First-principles data

NiPt2Pd (space group Pmmm) / DFT (LDA) (remark: doubtful) / volume 14 Å³/atom
orthorhombic tridymite (silica) (space group C222_1), -0.5% uniaxial strain along [100] / MACE-MPA-0 (machine-learned potential) / energy relative to the unstrained cell 0.084 meV/atom / uniaxial stress, positive in tension -0.327 GPa
Hf2Ba2N3Cl3 (space group P-4m2) / PET-MAD-S 1.6 (machine-learned potential) / formation energy -1.7 eV/atom
Bi2LiKO6 (space group R3) / DFT-PBEsol / volume 14 Å³/atom
VInSe4 (space group P2_1/c), no spin / DFT (LDA) / density of states within about 0.4 eV of the Fermi level 0.694 states/eV per atom
Na4CuTl3 (space group P-4m2) / DFT-PBE / density 6.295 g/cm³ / mean distance to the nearest neighbour 3.155 Å / lattice constant a 5.108 Å / lattice constant c 7.772 Å / mean distance from the Cu site to its 8 nearest neighbours 3.107 Å
Zn2SeTe (space group C2/m) / DFT (LDA) / density of states within about 0.2 eV of the Fermi level 0.280 states/eV per atom
zincblende silicon carbide, +3.6% uniaxial strain along [110] / DFT-PBEsol / energy relative to the unstrained cell 17.69 meV/atom / uniaxial stress, positive in tension 14.81 GPa
molybdenum diboride (MoB2) (space group P6_3/mmc), +1.5% uniaxial strain along [1-100] / DFT-r2SCAN / volume 9 Å³/atom; vs measured: unstrained MoB2 (P6/mmm): volume = 8.27 Å³/atom (diffraction)
TaRuSn2O6 (space group Fm-3m) / DFT-PBEsol / net magnetic moment 0.1 μB/atom
niobium nitride (NbN) (space group I4_1md) / PET-OMAD-S (machine-learned potential) / bulk modulus 294 GPa; vs measured: NbN (hexagonal epsilon-NbN, P63/mmc): bulk modulus = 360 GPa (powder, synchrotron XRD in diamond-anvil cell)
zinc oxide (ZnO), +3.6% shear strain between [1-100] and [0001] / Tersoff (force field) / energy relative to the unstrained cell 1.983 meV/atom / shear stress 1.429 GPa